compound, symmetry, experiment, method, volume [Å^3/atom]
Y2Bi4O8Te, #139, -, r²SCAN+rVV10, 19.0
Mg2FeIr2, #12, -, r²SCAN, 15.9
copper(II) nitrate, #26, Cu(NO3)2 (Pmn21): volume 12.92 Å³/atom (diffraction), r²SCAN+U+rVV10, 13.3
SnNb2O7, #15, -, r²SCAN, 12.1
NaBiTe2, #166, -, r²SCAN, 33.0
RuIr3Ga4, #229, -, r²SCAN, 13.7
TiCuAg2, #59, -, r²SCAN, 15.6
WB2, R-3m, WB2 (P6/mmm): volume 8.03 Å³/atom (diffraction), r²SCAN, 9.1
Hf2SnC MAX phase, P63/mmc, -, r²SCAN, 17.3
(NH4)7Li(NH3)(IO4)8, #1, -, HSE06+D3, 11.3
Ba3SiO5, I4/mcm, volume 16.62 Å³/atom (diffraction), HSE, 16.7
La3Rh2O7, #36, -, r²SCAN, 13.8
Pb2(BF4)F3, #2, -, r²SCAN+rVV10, 14.1
Rh4Hf3Te4, #215, -, r²SCAN, 22.3
Ta3Nb2O11Cl2, #38, -, r²SCAN+D4, 15.6
Ba4Te3, #220, -, r²SCAN+rVV10, 39.5
TiNi5Pt5ZnAl8, #82, -, r²SCAN, 13.3
Mn2WSi, #225, -, r²SCAN+rVV10, 11.8
RbGaSe3, #14, -, r²SCAN+rVV10, 30.3
Sc4AlN2Cl, P63/mmc, -, r²SCAN, 15.6
La2Zn4ThO4S5, #119, -, r²SCAN, 19.8
Cu3O2(O2), #14, -, r²SCAN+U+rVV10, 9.9
K5In4I9, #139, -, r²SCAN+rVV10, 41.9
Ca2NiCu2, #71, -, r²SCAN, 19.1
VSeS, #216, -, r²SCAN, 19.6
silver telluride, #214, Ag2Te (P21/c): volume 22.61 Å³/atom (diffraction), r²SCAN+rVV10, 23.3
Sr3Rh4, #71, -, GGA-PBEsol, 24.8
molybdenum sulfide selenide, #156, -, r²SCAN+rVV10, 19.3
Li18Cd11In2Sn9S39, #1, -, r²SCAN, 23.1
SrCaBN2F, #160, -, r²SCAN, 16.3
V2W3O14, #166, -, r²SCAN+U+rVV10, 13.8
Ag11Cu4Ta4SbTe20, #81, -, r²SCAN+rVV10, 29.6